Simulation summary

| Compound | Symmetry | Case | lab value | Theory | Remark | Result |
|---|---|---|---|---|---|---|
| MnS2 | Pnnm | +3% biaxial strain in the (001) plane | - | DFT-PBE | doubtful | DOS within ~0.2 eV of E_F 0.289 states/eV per atom |
| CoNi2Si6 | Immm, orthorhombic | +2% uniaxial strain along [010] | - | DFT-PBEsol | - | DOS within ~0.2 eV of E_F 0.150 states/eV per atom; strain energy per atom 1.811 meV/atom; σ (uniaxial, tension positive) 2.492 GPa |
| LiAuTaCl6 | R3, rhombohedral | - | - | MS2 | - | DOS within ~0.2 eV of E_F 0.639 states/eV per atom |
| MnNi2 | I4/mmm, tetragonal | - | - | LAK | not the ground state | DOS within ~0.2 eV of E_F 0.508 states/eV per atom; Fermi-surface average of v_F 5.006 10⁵ m/s; spin polarisation near the Fermi level -38.90 % |
| NbCo2 | Fd-3m, cubic | - | - | revPBE | - | DOS within ~0.2 eV of E_F 1.559 states/eV per atom |
| LaPd2Ge2 | I4/mmm, tetragonal | on the lattice of LaNi2Ge2 | - | DFT-PBEsol | - | DOS within ~0.2 eV of E_F 0.519 states/eV per atom |
| TiTaNbC3 | I4mm, tetragonal | -0.8% biaxial strain in the (001) plane | - | DFT (r2SCAN) | - | DOS within ~0.2 eV of E_F 0.320 states/eV per atom; strain energy per atom 3.370 meV/atom; mean in-plane stress σ_∥ (positive = tensile) -6.186 GPa |
| Sc3PbC | Pm-3m, cubic | - | - | DFT-PBEsol | - | DOS within ~0.2 eV of E_F 0.500 states/eV per atom; Hill-averaged shear modulus G_H 82.87 GPa; polycrystalline Young's modulus (Hill) 196.8 GPa; elastic modulus C11 229.8 GPa; elastic modulus C12 42.61 GPa; elastic modulus C44 76.40 GPa |
| GeVCSn | Pmm2, orthorhombic | on the lattice of GeSiCSn | - | DFT (r2SCAN) | - | DOS within ~0.2 eV of E_F 0.597 states/eV per atom; Fermi-surface average of v_F 4.068 10⁵ m/s |
| Ga2BSb3 | P3m1 | at 1.5 GPa | - | DFT-PBEsol | - | DOS within ~0.2 eV of E_F 0.039 states/eV per atom |
| Cu2CdSnO4 | I4mm | - | - | optB88-vdW | - | DOS within ~0.2 eV of E_F 0.394 states/eV per atom |
| Li2ZrMoO4 | P-6m2, hexagonal | - | - | DFT (r2SCAN) | - | DOS within ~0.2 eV of E_F 0.611 states/eV per atom |
| PdPtSbP | P3m1, trigonal | - | - | DFT-PBE | - | DOS within ~0.2 eV of E_F 0.492 states/eV per atom; Fermi-surface average of v_F 5.893 10⁵ m/s |
| TiVSi2 | Pmmm, orthorhombic | - | - | DFT-PBEsol | - | DOS within ~0.2 eV of E_F 0.703 states/eV per atom; Fermi-surface average of v_F 3.659 10⁵ m/s |
| L10 iron palladium | - | - | ordered moment 3.01 μB (for Fe, extrapolated from room temperature to 0 K, by neutron diffraction) | DFT-PBE | - | DOS within ~0.2 eV of E_F 0.681 states/eV per atom; spin polarisation near the Fermi level -59.05 %; max. atomic spin moment m_s 2.986 μB; total energy with respect to the CuPt structure type -74.40 meV/atom |
| Mo2GeSi3 | Amm2 | +1.6% uniaxial strain along [100], other dimensions held | - | DFT-PBEsol | - | DOS within ~0.2 eV of E_F 0.097 states/eV per atom; strain energy per atom 4.589 meV/atom; σ (uniaxial, tension positive) 6.742 GPa |
| IrCoNi2Si4 | Pm, monoclinic | +1.2% biaxial strain in the (001) plane | - | DFT-PBEsol | - | DOS within ~0.2 eV of E_F 0.354 states/eV per atom; strain energy per atom 3.302 meV/atom; mean in-plane stress σ_∥ (positive = tensile) 3.697 GPa |
| PbBiInTe4 | I-4m2 | - | - | DFT-PBEsol | doubtful | DOS within ~0.2 eV of E_F 0.287 states/eV per atom |
| rock-salt chromium nitride | Fm-3m, cubic | - | ordered moment 2.4 μB (for Cr, in the orthorhombic phase below the Néel point, by neutron diffraction) | SCAN | not the ground state | DOS within ~0.2 eV of E_F 0.184 states/eV per atom; Fermi-surface average of v_F 2.896 10⁵ m/s; spin polarisation near the Fermi level 61.59 %; max. atomic spin moment m_s 2.812 μB |
| ordered FeCo2In0.5Al0.5 | R-3m, rhombohedral | - | - | DFT-PBE | doubtful | DOS within ~0.2 eV of E_F 0.293 states/eV per atom; spin polarisation near the Fermi level 48.01 % |
| Mn2OSe | C2 | on the lattice of Cu2OSe | - | DFT-PBE | - | DOS within ~0.2 eV of E_F 1.040 states/eV per atom; Fermi-surface average of v_F 1.988 10⁵ m/s; spin polarisation near the Fermi level 1.98 %; max. atomic spin moment m_s 3.053 μB |
| copper gallium telluride | R3m, rhombohedral | - | - | DFT-PBEsol | - | DOS within ~0.2 eV of E_F 0.183 states/eV per atom; Fermi-surface average of v_F 4.300 10⁵ m/s |
| NaSn2AsBr2 | P-6m2, hexagonal | - | - | PW91 | - | DOS within ~0.2 eV of E_F 0.122 states/eV per atom |
| Ca3Mg | Fm-3m, cubic | - | - | DFT-PBE | - | DOS within ~0.2 eV of E_F 1.205 states/eV per atom; Fermi-surface average of v_F 3.088 10⁵ m/s |